DFT results

formula	symmetry	system	theory	remark	result	measured
C10H10Br2N2	P-1	at 1 GPa	r2SCAN+D3(BJ)	doubtful	hole mass (harmonic mean over directions) 3.061 m_e	-
triclinic C28H14Cl2N4	P-1	+2.25% biaxial strain in the (001) plane, other dimensions held	r2SCAN+D3(BJ)	-	energy relative to the unstrained cell 0.784 meV/atom; mean in-plane stress, positive in tension 0.483 GPa	-
Ca2CdPBi	Cmc21	-0.75% uniaxial strain along [100]	HSE06	-	volume 27.1 Å³ per atom	-
monoclinic Ta2SnO6	C2/c	+2% uniaxial strain along [010]	PBEsol	-	volume 13.0 Å³ per atom	unstrained Ta2SnO6 (Cc): volume = 12.85 Å³/atom (diffraction)
Na2MgZrSeS3	Pm	-	PBEsol	-	volume 20.5 Å³ per atom	-
C14 Laves phase TaCo2	-	+3% uniaxial strain along [11-20]	PBEsol	-	volume 12.3 Å³ per atom	unstrained TaCo2 (Fd-3m): volume = 12.59 Å³/atom (diffraction)
orthorhombic IrPdNi5	Imm2	-	r²SCAN	-	density of states within about 0.2 eV of the Fermi level 1.213 states/eV per atom; spin polarisation near the Fermi level -54.99 %; largest spin moment on one atom 0.824 μB	-
rhombohedral MgZn4SSe4	R3m	+1.5% biaxial strain in the (10-10) plane, other dimensions held	r²SCAN	-	mean distance to the nearest neighbour 2.447 Å; shortest distance from Se to its first shell of neighbours 2.466 Å; longest distance from Se to its first shell of neighbours 2.611 Å	-
Ga4N2PAs	P3m1	P3m1 order with 20% unlike pairs	HSE06	-	density of states within about 0.4 eV of the Fermi level 0.039 states/eV per atom	-
cubic CuZr	Pm-3m	+1.5% uniaxial strain along [111]	PBEsol	-	lattice constant a 3.232 Å; density 7.614 g/cm³; mean distance to the nearest neighbour 2.786 Å; shortest distance from Cu to its first shell of neighbours 2.786 Å; longest distance from Cu to its first shell of neighbours 2.836 Å; mean transverse strain -0.510 %	unstrained CuZr (amorphous, metallic glass): density = 7.33 g/cm³; unstrained CuZr (Pm-3m): a = 3.262 Å (experimental value quoted from Pearson's handbook)
Al3In2As2Sb3	Cm	-	PET-OMat-S (machine-learned potential)	-	formation energy -0.21 eV per atom	-
tetragonal EuIr2Sb2	I4/mmm	-	PBEsol+SOC	-	density of states within about 0.2 eV of the Fermi level 0.796 states/eV per atom; largest spin moment on one atom 6.549 μB; largest orbital moment on one atom, in size 0.247 μB	-
Gd2CuO4	I4/mmm	-0.8% uniaxial strain along [100]	PBEsol+DMFT	-	largest lasting moment of a d shell in the paramagnet 0.221 μB; largest instantaneous moment of a d shell 0.787 μB; mass enhancement of the quasiparticles 1.936	-
orthorhombic Nb6MoRh	Pmmm	-	MACE-MPA-0 (machine-learned potential)	-	shear modulus (Hill average) 58.89 GPa; Young's modulus (Hill average) 162.6 GPa; Poisson's ratio (Hill average) 0.380; longitudinal speed of sound in a polycrystal 5.801 km/s; transverse speed of sound in a polycrystal 2.550 km/s; elastic Debye temperature 331.2 K	-
triclinic HfTiMo2O10	P-1	+1.6% uniaxial strain along [001]	HSE06	-	calculated band gap 3.79 eV	-
SiTe3	P4/mmm	-	r²SCAN	-	bulk modulus 54 GPa	-
tetragonal BeHgSi2As4	I-4	-	SCAN	doubtful	electron effective mass 0.29 electron masses	-
Zr4Au4AlGa3	P-43m	+3% uniaxial strain along [001], other dimensions held	r2SCAN+SOC	-	energy relative to the unstrained cell 10.14 meV/atom; uniaxial stress, positive in tension 5.128 GPa	-
Cd8S6TeSe	Pm	-	LAK	-	calculated smallest direct gap 0.793 eV	-
NbNi	Pmma	+1.2% uniaxial strain along [001]	r²SCAN	-	calculated band gap 0.00 eV	-
Chevrel-phase Mo3S4	-	+4.5% shear strain between [11-20] and [0001]	non-SCC DFTB+LJ (tight binding)	-	energy relative to the unstrained cell 12.64 meV/atom; shear stress 4.067 GPa	-
monoclinic ordered In2S0.5Te2.5	C2/m	-	PBEsol	-	volume 28.6 Å³ per atom	-
PtPdNiGa	Pmmm	-	PBEsol	-	magnetic moment 0.14 μB per atom	-
CdSn3Zn2O6	Cmm2	-	r2SCAN+rVV10	-	formation energy -1.25 eV per atom	-
Ba3ZnAs2O	P4/mmm	-	SevenNet-l3i5 (machine-learned potential)	-	elastic constant C44 4.59 GPa; Poisson's ratio (Hill average) 0.316; longitudinal speed of sound in a polycrystal 2.962 km/s; transverse speed of sound in a polycrystal 1.537 km/s; elastic Debye temperature 158.4 K	-
rhombohedral CoSnO3	R-3	-3% uniaxial strain along [0001]	LDA+SOC	-	density of states within about 0.2 eV of the Fermi level 0.887 states/eV per atom; largest spin moment on one atom 2.539 μB; largest orbital moment on one atom, in size 0.215 μB	-
Pt5Ni	P4/mmm	spins ferromagnetic	PBEsol	-	density of states within about 0.4 eV of the Fermi level 1.532 states/eV per atom; spin polarisation near the Fermi level -9.25 %; largest spin moment on one atom 0.540 μB	-
monoclinic C14H24Si2	C2/m	at 2 GPa	r2SCAN+D3(BJ)	doubtful	hole mass (harmonic mean over directions) 2.147 m_e	-
tetragonal HfPd8	I4/mmm	-	LDA	-	calculated band gap 0.00 eV	-
rhombohedral ThBi	R-3m	-2% uniaxial strain along [0001]	OFR2	-	density of states within about 0.2 eV of the Fermi level 1.222 states/eV per atom; mean Fermi velocity 4.696 10⁵ m/s	-
tetragonal PdLi8	I4/mmm	-	BEEF-vdW	-	volume 17.2 Å³ per atom	-
monoclinic Ni3GeS4	Pc	-	PBEsol	-	formation energy -0.39 eV per atom	-